When cubic GeTe (Fm-3m) is calculated with LDA, the V/N is 25.5 A^3/atom. As measured, it has a volume of 27.16 Å³/atom (diffraction).

We ran PBE on iron monosilicide (FeSi) (Fm3̄m) (remark: not the ground state; doubtful: it includes the strain energy of another functional's geometry) and found that its energy difference ΔE with respect to the P213 phase is 771.9 meV per atom.

We ran PBE on lithium metathioborate (LiBS₂) (R3m) and found that its V/N is 15.4 A^3/atom.

We ran PBEsol on CrHfN₂ (P3m1) and found that its total magnetic moment per atom is 0.56 μ_B/atom.

When PbSnGe₂ (Pmm2) is calculated with PET-OMat-S (machine-learned potential), the V/N is 25.4 A^3/atom.

We ran MACE-MPA-0 (machine-learned potential) on Sn2BiTaO6 (Amm2) and found that its frequency of the lowest Γ-point optical mode (negative values denote imaginary frequencies) is 47.60 1/cm.

We ran rev-vdW-DF2 on TaSnS4 (P2/m) and found that its V/N is 22.2 A^3/atom.

When a 2D sheet of gallium selenide (GaSe) (+1% uniaxial strain along the shortest lattice vector) is calculated with LDA, the electron affinity (EA) is 3.85 eV.

We ran PBEsol on rutile hafnium oxide (P4₂/mnm) and found that its V/N is 12.2 A^3/atom. Experimentally, HfO2 (P21/c) has a volume of 11.53 Å³/atom (diffraction).

We ran r²SCAN+D3(BJ) on WSSe (R3m) and found that its average nearest-neighbor distance is 2.448 Å and its W-site bond length averaged over the 6 nearest neighbours is 2.467 Å.

When Sn₉Pd₇Eu₂Sr₂ (P4̄m2) is calculated with PBE+U, the theoretical E_CBM − E_VBM over the mesh k-points only (may exceed the true E_g, taken as 0 if below 0.1 eV) is 0.00 eV.

When a 2D sheet of Ga₂Se₂Te is calculated with r2SCAN, the mean density of states in a window of roughly ±0.2 eV centred on E_F is 0.232 states/eV per atom.

When Mn₂In₂O₇ (Fd3̄m) ((001)-layered antiferromagnetic order) is calculated with SCAN, the total magnetic moment per atom is 0.00 μ_B/atom.

When Pb₃Ge₃STe₅ (Pmmm) is calculated with PBE, the V/N is 30.6 A^3/atom.

We ran optB88-vdW on copper scandium oxide (CuScO₂) (P4/mmm) and found that its theoretical electronic band gap is 0.00 eV. Experimentally, CuScO2 (phase not stated) has a band gap of 3.5 eV.

When Al₃P₂As (P3m1) (ε_[0001] = +0.5%, uniaxial) is calculated with PBE, the ε(0) is 10.9.

We ran PBE on a sheet of Zr2SSe3 (on the lattice of Sn2SSe3) and found that its IP is 5.89 eV.

When a 2D sheet of H₂MnO₂ (-1% in-plane biaxial strain) is calculated with PBEsol, the maximum local spin moment is 4.476 μ_B, the strain-induced change in total energy is 1.269 meV per atom and the avg. in-plane σ_2D (tension > 0) is -0.788 N/m.

We ran LDA on W₂Nb₂S₇Se (Pm) (ε_[100] = -2.4%, uniaxial) (remark: doubtful) and found that its mean density of states in a window of roughly ±0.4 eV centred on E_F is 0.453 states/eV per atom.

When trigonal tellurium (ε_[0001] = +2.4%, uniaxial) is calculated with PBE+D3(BJ), the mean transverse strain ε_trans is -1.132 %.

We ran PBE+D3(BJ) on Zr₂N₂ClBr (Pmm2) and found that its ε(0) is 17.2.

When iron (Fe) (Fm3̄m) is calculated with CHGNet 0.3.0 (machine-learned potential), the second-order elastic constant C11 is 31.08 GPa, the second-order elastic constant C12 is 52.60 GPa and the second-order elastic constant C44 is 67.38 GPa.

We ran PBE on GeSi₆C₆Sn (R3m) (ε_[112̄0] = -2%, uniaxial) and found that its V/N is 12.3 A^3/atom.

When NaLiCo2O4 (Pmm2) (-0.8% uniaxial strain along [001]) is calculated with PBE (remark: doubtful), the mean density of states in a window of roughly ±0.2 eV centred on E_F is 0.404 states/eV per atom.